DFT results

| crystal | symmetry | system | theory | remark | result | lab value |
|---|---|---|---|---|---|---|
| SrAgBiSe3 | P21/m | Sb substituting for Bi, 1 in 4 | GW (G₀W₀@r2SCAN) | - | calculated widest gap near the Fermi level 1.449 eV; calculated gap between filled and empty levels 1.449 eV | - |
| tetragonal Li2BaNb2O7 | I4/mmm | neutral Nb self-interstitial (Nb(i)), 24-atom supercell | HSE06 hybrid DFT | doubtful: a label or description may not fit the structure that was computed | calculated widest gap near the Fermi level 2.442 eV | - |
| Zn3MoN4 | Pmn21 | S substituting for N (site 2 of 3), 1 in 16 | HISS | doubtful | calculated widest gap near the Fermi level 1.981 eV | - |
| AuTlBr4 | C2/m | - | GW (G₀W₀@r2SCAN) | doubtful | calculated widest gap near the Fermi level 2.363 eV | - |
| SrRuCoO6 | P312 | neutral Sr interstitial, 27-atom cell | r2SCAN meta-GGA | - | calculated widest gap near the Fermi level 0.269 eV; calculated gap between filled and empty levels 0.269 eV | - |
| triclinic Ca10H10BrCl19 | P1 | - | GGA-PBEsol | - | calculated widest gap near the Fermi level 5.523 eV; calculated gap between filled and empty levels 5.523 eV | - |
| tetragonal Zn4S2SeTe | P-4m2 | neutral Se vacancy defect (Vac(Se)), 32-atom supercell | r2SCAN0 | - | calculated widest gap near the Fermi level 3.069 eV; calculated gap between filled and empty levels 3.069 eV | - |
| monoclinic PbCdI4 | C2/m | In-on-Cd substitution (In(Cd)), site fraction 1/6 | r2SCAN+D3(BJ) | doubtful | calculated widest gap near the Fermi level 0.995 eV | - |
| rhombohedral Pb3SnO6 | R-3 | In-on-Pb substitution (In(Pb)) (site 1 of 2), doped with 16.7% indium | HSE06 hybrid DFT | - | calculated widest gap near the Fermi level 1.404 eV; calculated gap between filled and empty levels 0.318 eV; net spin moment of the cell 1 μB; largest spin moment on one atom 0.117 μB | - |
| cubic Ba2ScBiO6 | Fm-3m | Sn-on-Bi substitution (Sn(Bi)), site fraction 1/4 | HSE06 hybrid DFT | - | calculated widest gap near the Fermi level 3.055 eV; calculated gap between filled and empty levels 0.000 eV; largest spin moment on one atom 0.108 μB | - |
| triclinic BaPdI4O12 | P1 | Sn-on-I substitution (Sn(I)) (site 3 of 4), doped with 8.33% tin | GGA-PBEsol | - | calculated widest gap near the Fermi level 1.564 eV; calculated gap between filled and empty levels 0.039 eV | undoped BaPdI4O12 (P1): band gap = 1.97 eV (UV-vis diffuse reflectance) |
| Be2Zn5S4Se3 | R3m | - | GGA-PBEsol | - | calculated widest gap near the Fermi level 1.932 eV; calculated gap between filled and empty levels 1.932 eV | - |